When MgPd₅Al₂ (No. 139) is calculated with PET-OMat-S (machine-learned potential), the mean atomic volume is 15 A^3/atom.

When SrMnBi₂ (No. 119) is calculated with r²SCAN+rVV10, the maximum local spin moment is 4.265 μB. As measured, SrMnBi2 (I4/mmm) has an ordered moment of 3.75 μB (for Mn, at 10 K, by neutron diffraction, on a single crystal).

We ran PET-MAD-S 1.6 (machine-learned potential) on Nb₄InGaC₂ (No. 187) and found that its B_0 is 149 GPa.

We ran DFT (PBEsol) on LaY₂Fe₉ (No. 166) and found that its near-Fermi-level density of states (DOS, window half-width ≈ 0.4 eV) is 1.089 states/eV per atom, its degree of spin polarisation around E_F is -21.12 % and its maximum local spin moment is 2.194 μB.

We ran DFT (PBEsol) on AuAgPd₂In₂ (No. 156) and found that its E_f is -0.3 eV per atom.

We ran DFT (PBEsol) on SrPbH6 (R-3) and found that its E_f is 0.2 eV per atom.

We ran DFT (PBEsol) on YbIn₂O₄ (No. 12) (remark: doubtful: it relaxed to a cell whose proportions differ from the given one's by over 8%) and found that its electron effective mass m* is 0.20 m_0.

We ran optB86b-vdW on ZnGaSnSb₃ (No. 44) (remark: doubtful: it includes the strain energy of another functional's geometry) and found that its E_f is 0.0 eV per atom.

We ran HSE06+D3 on C₄H₅BrClN₃ (No. 2) ((001)-plane biaxial strain: +3%) and found that its calculated direct gap E_g,dir is 3.670 eV, its reciprocal of the direction-averaged inverse hole effective mass is 2.459 m_0, its total energy per atom referenced to zero strain is 0.343 meV per atom and its average in-plane stress (tensile positive) is 0.355 GPa.

When TiNi₂Al (No. 123) is calculated with hybrid DFT (HSE06), the near-Fermi-level density of states (DOS, window half-width ≈ 0.2 eV) is 0.506 states/eV per atom and the average Fermi velocity is 4.292 10⁵ m/s.

When LaY₂Sc₃O₉ (No. 8) (using the LaY₂Lu₃O₉ cell parameters) is calculated with DFT (r2SCAN), the calculated bandgap is 3.7 eV.

We ran optB88-vdW on Mn₄FePtNi₄ (No. 99) ((001)-plane biaxial strain: -0.8%) and found that its magnetic moment is 2.0 μ_B/atom.